First-principles data

BaAg2TiF8 in P2/m, +0.75% biaxial strain in the (100) plane by r²SCAN -> volume 15.9 Å³/atom
L12 Pd3Ti, (001)-plane biaxial strain: +1% by WC -> volume 14.6 Å³/atom; vs measured: unstrained Pd3Ti (Pm-3m): volume 13.94 Å³/atom (diffraction)
titanium(IV) selenide (TiSe2) in P6_3mc, (0001)-plane biaxial strain: +0.8% by r2SCAN+D3(BJ) -> volume 22.5 Å³/atom; vs measured: unstrained TiSe2 (P-3m1): volume 21.60 Å³/atom (diffraction)
MgCa2NAs in P4/mmm by SevenNet-0 (machine-learned potential) -> volume 19.6 Å³/atom
In5NP4 in R3m, +3% uniaxial strain parallel to [0001] by GGA-PBEsol -> volume 23.7 Å³/atom
Pd4AuIn in C2/m, at 3 GPa by GGA-PBEsol -> volume 15.4 Å³/atom
HfCu4Au in F-43m by BLYP -> volume 14.8 Å³/atom
ZnGa2Te4 in R-3m by r2SCAN+D3(BJ) -> volume 29.7 Å³/atom
ZnAu2SiS4 in I-42m by vdW-DF2 -> volume 23.0 Å³/atom
Zn2CdMgTeS3 in Cm by r²SCAN -> volume 23.9 Å³/atom
In2RuFeSc2 in Amm2 by r2SCAN+rVV10 -> volume 17.5 Å³/atom
LiCa2NSe in P4/mmm by r²SCAN -> volume 18.4 Å³/atom
NiSc in R-3m by LDA -> volume 14.6 Å³/atom; vs measured: NiSc (Pm-3m): volume 15.94 Å³/atom (diffraction)
Cd4Se2STe in Pm by Stillinger-Weber (force field) -> volume 28.4 Å³/atom
hexagonal gallium sesquisulfide, (0001)-plane biaxial strain: -2% by MACE-MPA-0 (machine-learned potential) -> volume 22.3 Å³/atom; vs measured: unstrained Ga2S3 (Cc): volume 21.34 Å³/atom (294 K, diffraction)
AlB2As3 in I-4m2, at 2.5 GPa by r²SCAN -> volume 16.2 Å³/atom